Calculated properties

Task: estimate the GGA-PBEsol result for La2 Pt1 Si6 in #38 (-1.6% biaxial strain in the (001) plane).
Answer: average volume per atom 19.5 Å3/atom

Q: What does GGA-PBE give for W3MoSi8 in Immm?
A: The density of electronic states g(E) within roughly 0.4 eV on either side of the Fermi level is 0.123 states/eV per atom.

Q: What does PBE+D3(BJ) give for SbTaBr8 in P2/m?
A: The lowest zone-center optical phonon frequency (negative if imaginary) is -33.43 cm-1.

Task: estimate the PBE+D3(BJ) result for Hf1 Se3 Sn1 Te1 in #8 (+1% biaxial strain in the (100) plane).
Answer: lattice constant a 14.10 Å, b-axis lattice constant 3.779 Å, cell length c 6.965 Å, density ρ 6.770 g/cm3, mean nearest-neighbour distance 2.727 Å and shortest Hf–neighbor distance in the first coordination shell 2.659 Å

Q: What does optB86b-vdW give for Ga2 Nb1 in #191 (remark: without LO-TO splitting)?
A: The maximum zone-center phonon frequency (no LO-TO splitting) is 213 cm-1.

Q: What does GGA-PBEsol give for C1 Ge3 in #186 (remark: without LO-TO splitting)?
A: The maximum zone-center phonon frequency (no LO-TO splitting) is 621 cm-1.

Task: estimate the LDA result for Hf1 Mn2 in #194 (+1% biaxial strain in the (11-20) plane).
Answer: lattice strain Δd/d0 of the (11-20) planes -1.310 %

Q: What does GGA-PBEsol give for open-framework silicon (Si24) (-3% biaxial strain in the (100) plane) (remark: doubtful: the gap is so narrow that the bands may be inverted)?
A: The electron effective mass m* is 0.31 m0.
As measured, unstrained Si (phase not stated) has an electron mass of 0.19 m_e (smallest effective mass).

Task: estimate the GGA-PBE result for osbornite (titanium nitride) (+1.8% shear strain between [110] and [001]).
Answer: lowest zone-center optical phonon frequency (negative if imaginary) 502.4 cm-1

Q: What does GGA-PBEsol give for Hf1 O8 Ti2 Zr1 in #6?
A: The theoretical direct band gap is 3.365 eV.

Task: estimate the GGA-PBEsol result for TiSiC2 in R3m (+1.6% uniaxial strain along [0001]).
Answer: theoretical direct band gap 1.317 eV

Task: estimate the MACE-MPA-0 (machine-learned potential) result for O1 S1 Ta1 in #65 (remark: without LO-TO splitting).
Answer: maximum zone-center phonon frequency (no LO-TO splitting) 569 cm-1

Task: estimate the GGA-PBE result for LaNiGe in P21/c.
Answer: magnetization M 0.00 μB per atom

Q: What does GGA-PBEsol give for fluorite calcium fluoride (+2.4% biaxial strain in the (001) plane)?
A: The density ρ is 3.148 g/cm3, the mean nearest-neighbour distance is 2.374 Å, the shortest Ca–neighbor distance in the first coordination shell is 2.374 Å, the largest Ca–ligand distance in the first coordination shell is 2.374 Å and the lattice strain Δd/d0 of the (001) planes is -1.256 %.
In the lab, unstrained CaF2 (fluorite, Fm-3m) shows a density of 3.2 g/cm³.

Task: estimate the LAK result for MoSnS4 in Cmmm (at 2 GPa).
Answer: density of electronic states g(E) within roughly 0.2 eV on either side of the Fermi level 0.418 states/eV per atom

Task: estimate the GGA-PBE result for Cd1 Co2 Fe1 in #225.
Answer: density ρ 8.948 g/cm3, mean nearest-neighbour distance 2.584 Å, lattice constant a 5.966 Å and average Cd-site bond length (8 nearest neighbors) 2.584 Å

Q: What does PET-OMAD-S (machine-learned potential) give for fluorite-type ScH2 in Fm-3m (+3% biaxial strain in the (001) plane, other dimensions held)?
A: The strain energy per atom is 10.19 meV/atom and the ⟨σ∥⟩ (tension positive) is 5.916 GPa.

Task: estimate the GGA-PBEsol result for Al4 Cu3 Li1 O8 in #5 (-1.5% biaxial strain in the (010) plane).
Answer: theoretical E_gap 1.29 eV

Q: What does rev-vdW-DF2 give for B1 N2 Sb1 in #35 (on the lattice of AlBN2)?
A: The theoretical E_gap is 0.00 eV.

Q: What does LDA give for yttrium niobate in #65?
A: The theoretical E_gap is 2.18 eV.
Measurements on YNbO4 (C2/c) find a band gap of 4.4 eV (transmittance).

Q: What does GGA-PBE give for Cs3Rb2Br2I3 in I4/mmm?
A: The C13 is 5.14 GPa, the C33 is 32.50 GPa and the C44 is 3.79 GPa.

Q: What does LDA give for Al4PAs3 in P3m1?
A: The average volume per atom is 21.8 Å3/atom.

Task: estimate the GGA-PBEsol result for CdHgSe2 in P3m1 (-1.5% biaxial strain in the (11-20) plane).
Answer: strain energy per atom 2.668 meV/atom and ⟨σ∥⟩ (tension positive) -0.925 GPa

Task: estimate the LAK result for Ag2 Mg1 S4 Si1 in #82.
Answer: theoretical E_gap 2.67 eV